Computed values

According to r2SCAN, AlZnON (No. 26) has a calculated smallest direct gap of 2.89 eV.
At the HSE06 level, Sn2HfPb4TeO13 (No. 4) shows a calculated smallest direct gap of 2.58 eV.
According to HSE06, Mg6Si4C4O7 (P-3m1) has a calculated smallest direct gap of 3.65 eV.
According to r2SCAN, Ag2BeSiO4 (Pc) has a calculated smallest direct gap of 1.67 eV.
At the HSE06 level, Hf3TiO8 (I-42m) shows a calculated smallest direct gap of 5.33 eV.
According to r2SCAN, Y4C3 (No. 220) has a calculated smallest direct gap of 0.80 eV.
At the r2SCAN level, LaPtP (P213) shows a calculated smallest direct gap of 0.21 eV.
At the HSE06 level, NaBaH2F (Pnma) shows a calculated smallest direct gap of 4.14 eV.
According to HSE06, Sn2As5 (No. 12) has a calculated smallest direct gap of 1.03 eV.
At the HSE06 level, SnGa2ZnN4 (No. 82) shows a calculated smallest direct gap of 1.95 eV.
Measurements on As2S3 (phase not stated) find a smallest direct gap of 2.8 eV (single crystal, absorption). According to HSE06, orpiment (arsenious sulfide) has a calculated smallest direct gap of 2.94 eV.
At the HSE06 level, CsBaP (Pnma) shows a calculated smallest direct gap of 1.97 eV and a calculated Eg^SOC of 1.97 eV.
According to HSE06, CsLaSeO3I2 (No. 11) has a calculated smallest direct gap of 5.07 eV, a calculated Eg^SOC of 4.73 eV, a density ρ of 4.11 g/cm3 and a ΔE vs. competing phases of 5 meV atom⁻¹.
According to HSE06, Cs2RbH3 (P-3m1) has a calculated smallest direct gap of 3.83 eV.
According to HSE06, Cu3GaTiSe4 (P-43m) has a calculated smallest direct gap of 2.31 eV, a density ρ of 4.88 g/cm3 and a ΔE vs. competing phases of 120 meV atom⁻¹.
In experiments on BaTiO3 (P4mm), the smallest direct gap is 3.05 eV (298 K, optical absorption). In experiments on BaTiO3 (perovskite, P4mm), the band gap is 3.3 eV (approximate). In experiments on BaTiO3 (phase not stated), the density is 5.9 g/cm³ (described as isotropic). According to r2SCANh, rhombohedral barium metatitanate (No. 160) has a calculated smallest direct gap of 4.13 eV, a calculated Eg^SOC of 3.75 eV, a density ρ of 5.99 g/cm3 and a ΔE vs. competing phases of -40 meV atom⁻¹.
At the HSE06 level, Al2GaCa3KGe3O14 (No. 8) shows a calculated smallest direct gap of 4.98 eV.
According to r2SCANh, AgCuHgZnBr6 (C2) has a calculated smallest direct gap of 1.81 eV, a density ρ of 5.05 g/cm3 and a ΔE vs. competing phases of 15 meV atom⁻¹.
At the r2SCANh level, Ta8Li7NaCs16O32 (No. 1) shows a calculated smallest direct gap of 5.78 eV, a density ρ of 5.48 g/cm3 and a ΔE vs. competing phases of 37 meV atom⁻¹.
According to HSE06, AlSiAsO5 (No. 15) has a calculated smallest direct gap of 5.26 eV.
Experimentally, CaO (Fm-3m) has a smallest direct gap of 7.08 eV (assigned to Γ though others put the least direct gap at X, at an unstated temperature). At the r2SCAN level, burnt lime (No. 194) shows a calculated smallest direct gap of 3.63 eV.
At the HSE06 level, Co2CrRh3S8 (R-3m) shows a calculated smallest direct gap of 1.47 eV.
At the HSE06 level, Ba3GaN3 (P63/m) shows a calculated smallest direct gap of 1.29 eV and a calculated Eg^SOC of 1.17 eV.
When Ga0.25Al0.75As (alloy, F-43m) is measured, the smallest direct gap is 2.42 eV (300 K, Schottky barrier photoresponse) and the band gap is 2.0 eV (300 K, indirect, Schottky barrier photoresponse). At the HSE06 level, ordered Ga0.25Al0.75As (No. 215) shows a calculated smallest direct gap of 2.09 eV and a calculated Eg^SOC of 1.82 eV.
At the HSE06 level, Na6Be3B4O12 (No. 161) shows a calculated smallest direct gap of 4.88 eV.
At the HSE06 level, GeSiB2As4O13 (No. 4) shows a calculated smallest direct gap of 5.92 eV, a calculated Eg^SOC of 5.81 eV, a density ρ of 2.88 g/cm3 and a ΔE vs. competing phases of 33 meV atom⁻¹.
At the r2SCANh level, ThAgNTe (No. 129) shows a calculated smallest direct gap of 2.19 eV, a density ρ of 9.03 g/cm3 and a ΔE vs. competing phases of -7 meV atom⁻¹.
At the r2SCAN+rVV10 level, SnGeTeSe (No. 160) shows a calculated smallest direct gap of 0.47 eV.
Experiment gives Zn3N2 (cubic D5_3 type, Ia-3) a density of 6.22 g/cm³. Experiment gives Zn3N2 (cubic anti-bixbyite, Ia-3) an optical gap of 1.32 eV (film, optical transmittance and reflectance). According to HSE06, trizinc dinitride (No. 167) has a calculated smallest direct gap of 0.98 eV and a density ρ of 6.57 g/cm3.
According to HSE06, TiRb2As2 (No. 72) has a calculated smallest direct gap of 0.92 eV.
At the HSE06 level, PtGe2O5 (Pnma) shows a calculated smallest direct gap of 2.72 eV and a density ρ of 5.13 g/cm3.
According to HSE06, PbSe4 (No. 1) has a calculated smallest direct gap of 1.57 eV and a calculated Eg^SOC of 1.43 eV.